PtCoPb2O6 [R-3] by DFT-PBEsol (remark: doubtful) => V/N 11.6 Å3/atom
VPSe [Immm] by PET-OMat-S (machine-learned potential) => V/N 15.3 Å3/atom
MgCuSb2 [P4/nmm] by DFT-PBEsol => V/N 21.0 Å3/atom
Mg4Nb2Se9 [P63/m] by TM => V/N 23.4 Å3/atom
Ta4Mo3 [C2/m], biaxially strained by +0.5% in the (001) plane by DFT-PBEsol => V/N 16.6 Å3/atom
Sc2TiBiO6 [R3] by DFT (r2SCAN) => V/N 12.6 Å3/atom
Ti5In3 [P63/mcm] by SevenNet-0 (machine-learned potential) => V/N 19.3 Å3/atom
PbMg2Se3 [P21/m] by PET-OMat-S (machine-learned potential) => V/N 23.9 Å3/atom
CaEuFe4Si4 [Cmmm] by MACE-MPA-0 (machine-learned potential) => V/N 15.6 Å3/atom
Ta5W4 [I4/mmm] by PET-OMat-S (machine-learned potential) => V/N 17.2 Å3/atom
MgZnO2 [Pm] by DFT (LDA) (remark: doubtful: the cell isn't fully relaxed) => V/N 11.6 Å3/atom
Y2Mo2O7 pyrochlore, +1.6% [001] uniaxial strain by DFT (r2SCAN) => V/N 12.4 Å3/atom [lab value: unstrained Y2Mo2O7 (Fd-3m): volume 12.17 Å³/atom (diffraction)]